Computed values

La2Ti2O5Se2 (I4/mmm) by DFT (PBEsol) => optical transition energy (median) 4.718 eV
InSeCl7 (P1), at 2 GPa by HSE06+D3 => computed minimum direct band gap 4.231 eV
ordered Mg0.25Hg0.25Zn0.5Te (Fmm2) by hybrid DFT (HSE06) => computed bandgap energy 1.8 eV
Mn4Se3S (P-43m), on the lattice of Mg4Se3S by SevenNet-0 (machine-learned potential) => Hill shear modulus 15.23 GPa, E_VRH 41.73 GPa, elastic constant C11 65.61 GPa, elastic constant C12 47.21 GPa, elastic constant C44 21.36 GPa, ν_VRH 0.370
CH3N3O2S (P-1) by r2SCAN+D3(BJ) => ΔH_f -0.2 eV atom⁻¹
Pd8Sn3 (C2/m) by DFT (r2SCAN) => mean atomic volume 16 Å3/atom
ordered KBr0.5I0.5 (P4/mmm) by PET-OMat-S (machine-learned potential) => Hill shear modulus 6.35 GPa, E_VRH 16.09 GPa, elastic constant C11 19.65 GPa, elastic constant C12 10.72 GPa, elastic constant C13 4.24 GPa, elastic constant C33 26.06 GPa
CaSc2Zn6 (P6/mmm) by DFT (PBEsol) => DOS within ~0.2 eV of E_F 0.615 states/eV per atom
BaAt2 (P-3m1) by r2SCAN+D3(BJ) => directionally averaged hole effective mass (harmonic mean) 0.660 mₑ, Hill shear modulus 4.47 GPa, E_VRH 11.68 GPa, elastic constant C11 19.10 GPa, elastic constant C12 6.56 GPa
beta-B2O3 by DFT (r2SCAN) => D_calc 3.089 g/cc, avg. NN distance r_NN 1.426 Å, a-axis lattice constant 7.824 Å, unit cell dimension b 4.624 Å, unit-cell parameter c 4.138 Å, shortest B–X distance (X any atom) 1.378 Å [experiment: density = 3.11 g/cm³ (B2O3-II), a = 7.803 Å (XRD, on the paper's own axes)]
MgMn3Te4 (P-43m) by DFT-LDA (remark: not the ground state) => net magnetization 1.9 μB per atom
Au2NiIn (I4/mmm) by optB86b-vdW => ΔH_f -0.1 eV atom⁻¹
MoPd6Au2 (C2/m) by DFT (PBEsol) => mean atomic volume 15 Å3/atom
KBaP (F-43m), +2.4% biaxial strain in the (110) plane by AK13 => m_e* 1.41 mₑ
2H-TaS2, +2.4% uniaxial strain along [1-100] by HSE06+D3(BJ) => computed bandgap energy 0.0 eV
Mn2CoS2O4 (Cm), +1.6% uniaxial strain along [010], other dimensions held by hybrid DFT (HSE06) => net magnetization 0.7 μB per atom